* Ir4V2Ti2ScY (C222, No. 21), -1.5% biaxial strain in the (001) plane: r2SCAN+SOC density of states within about 0.2 eV of the Fermi energy 0.660 states/eV per atom
* Lu5Se4S (I4/mmm): r2SCAN+D3(BJ) formation energy from the elements -1.89 eV atom⁻¹
* NaTbTe2 (R-3m): HSE06 volume per atom 32.0 Å3/atom
* SiO2 (P6222), +2.4% uniaxial strain along [0001], other dimensions held: M05-2X calculated E_gap 10.60 eV [expt.: unstrained SiO2 (hexagonal, P3121): band gap = 8.9 eV (direct)]
* Au6PdMg (I4/mmm, No. 139), -0.8% biaxial strain in the (001) plane: r2SCAN volume per atom 17.0 Å3/atom
* Cs2NaYbF6 (Fm-3m): PBEsol softest optical mode frequency at q = 0 (negative if unstable) 68.53 cm⁻¹, mean clamped-ion dielectric constant 2.342, polarization-averaged long-wavelength refractive index 1.530, double refraction (n_e − n_o) 0.000
* CClN (Pmmn, No. 59), at 1.5 GPa: HSE06+D3 calculated E_gap 7.02 eV
* IrRu (Pmma, No. 51): PET-OMat-S (machine-learned potential) formation energy from the elements -0.05 eV atom⁻¹
* Cu9Zn2 (C2/m): vdW-DF3-opt2 density of states within about 0.4 eV of the Fermi energy 0.291 states/eV per atom
* Pd3LaB (Pm-3m, No. 221): PBEsol+SOC density of states within about 0.2 eV of the Fermi energy 0.840 states/eV per atom
* C6H4N2O (P21/c), at 2 GPa: r2SCAN+D4 volume per atom 9.2 Å3/atom [expt.: C6H4N2O (P21/c) at ambient pressure: volume = 10.66 Å³/atom (295 K, diffraction)]
* Al5Cu3Pt2 (P4/mmm, No. 123), +3.6% uniaxial strain along [110]: PBEsol density of states within about 0.2 eV of the Fermi energy 0.283 states/eV per atom, strain energy E_s 5.492 meV atom⁻¹, uniaxial stress σ (positive in tension) 3.927 GPa